DFT results

Crystal; Symmetry; System; Method; Remark; Result; lab value
Ru3Ga; P63/mmc; (0001) surface, 6.5 Å film; LDA (VWN); doubtful: it includes the strain energy of another functional's geometry; specific surface energy 2.08 J m⁻²; -
tungsten sulfide selenide; C2/m, no. 12; neutral S_{Se} (site 1 of 2), 24-atom supercell, referenced to the pure elements; PBE+D3(BJ); -; formation enthalpy -0.57 eV; -
(110) α′-CoFe surface; -; film 5.9 angstroms in thickness; PET-OMat-S (machine-learned potential); -; specific surface energy 2.35 J m⁻²; -
Ni-In compound NiIn4; Ccce, no. 68; (110) surface plane, film 10.9 angstroms in thickness; r2SCAN meta-GGA; doubtful: it includes the strain energy of another functional's geometry; specific surface energy 0.75 J m⁻²; -
boron nitride; Fmm2, no. 42; 2D form, 2 layers thick; rev-vdW-DF2; -; IP 5.92 eV; -
gallium lutetium indium oxide (Ga4LuIn3O12); R3, no. 146; -; DFT (PBEsol); -; "mass density 7.075 g/cm3; avg. NN distance rNN 2.006 Å; lattice constant a 5.364 Å; c-axis length 27.98 Å; average distance from Lu to its 6 nearest neighbors 2.254 Å; average distance from In to its 6 nearest neighbors 2.188 Å"; -
PtCoO2; R-3m; -; DFT (PBE); -; "lattice constant a 2.853 Å; c-axis length 17.93 Å; mass density 11.28 g/cm3; avg. NN distance rNN 1.939 Å; minimum distance between any two atoms 1.914 Å"; a = 2.823, c = 17.808 Å (delafossite, hexagonal setting, powder XRD)
tungsten diarsenide; C2/m, no. 12; -; MACE-MPA-0 (machine-learned potential); -; formation enthalpy -0.08 eV/atom; -
Si8Ge7S; Cm; middle pair; DFT (PBEsol); -; minimum distance between the two sulfur atoms 3.999 Å; -
(11-20) titanium(III) phosphide surface; P6_3/mmc, no. 194; film 6.9 angstroms in thickness; DFT (PBEsol); -; "avg. NN distance rNN 2.371 Å; slab thickness between the outermost nuclei 5.671 Å; minimum distance between any two atoms 2.323 Å"; -
Co3NiSi2; P21/m; -; DFT-LDA; -; bulk modulus 261 GPa; -
low cristobalite (silicon(IV) oxide); -; -; SCAN; -; theoretical minimum direct band gap 5.984 eV; SiO2 (P42/mnm): optical gap = 8.75 eV (single crystal, 290 K, optical absorption threshold)
GeSi3Sn2; Imm2, no. 44; neutral Si_{i}, 30-atom supercell, referenced to the pure elements; DFT (PBEsol); doubtful: it includes the strain energy of another functional's geometry; formation enthalpy 1.92 eV; -
(001) rutile tungsten(IV) oxide surface; -; film 6.8 angstroms in thickness; WC; -; E_vac − EF 4.10 eV; WO2 (P21/c): work function = 4.95 eV
zinc aluminate; Cmcm, no. 63; -; SevenNet-0 (machine-learned potential); -; formation enthalpy -2.49 eV/atom; ZnAl2O4 (cubic, Fd-3m): formation enthalpy = -2067 kJ/mol
ZrSeS2; Pm; -; PET-OMAD-S+D3(BJ) (machine-learned potential); -; bulk modulus 47 GPa; -
Ni-Au-Zn compound Ni5AuZn6; Pmmm, no. 47; Co_{Ni} (next to 4 Ni and 8 Zn), 1 of 10 replaced; r2SCAN meta-GGA; -; density of states within about 0.4 eV of the Fermi energy 0.369 states/eV per atom; -
diantimony triselenide; Pnma, no. 62; 2D form, 2 layers thick; PBE+D3(BJ); -; "avg. NN distance rNN 2.676 Å; separation of the outermost nuclei along the surface normal 11.23 Å; avg. interlayer spacing 5.963 Å"; -
tantalum(IV) telluride; P6_3/mmc, no. 194; 2D form, 1-layer; DFT (PBE); -; E_vac − EF 4.85 eV; -
W-Mo-Ag-Al compound WMoAgAl5; P4/mmm, no. 123; Mg_{Ag}, 1 of 4 replaced; r2SCAN meta-GGA; doubtful: the average over energy may be far from the value at the Fermi level itself, and can even change the other way; density of states within about 0.4 eV of the Fermi energy 0.195 states/eV per atom; -
(11-20) zinc germanium dinitride surface; R3m, no. 160; film 8.0 angstroms in thickness; DFT (PBEsol); -; "avg. NN distance rNN 1.856 Å; slab thickness between the outermost nuclei 6.927 Å; minimum distance between any two atoms 1.762 Å"; -
Ba3Al2Si2; Immm; (010) surface, 7.5 Å film; DFT (PBEsol); -; E_vac − EF 3.15 eV; -
yttrium scandium indium nitride (YScInN3); Imm2, no. 44; -; HSEsol; -; theoretical minimum direct band gap 2.644 eV; -
AgCu2Sn; Pmn21; -; DFT (PBEsol); -; "lattice constant a 4.431 Å; unit-cell edge length b 5.030 Å; c-axis length 5.508 Å; mass density 9.567 g/cm3; avg. NN distance rNN 2.701 Å; minimum distance between any two atoms 2.677 Å"; -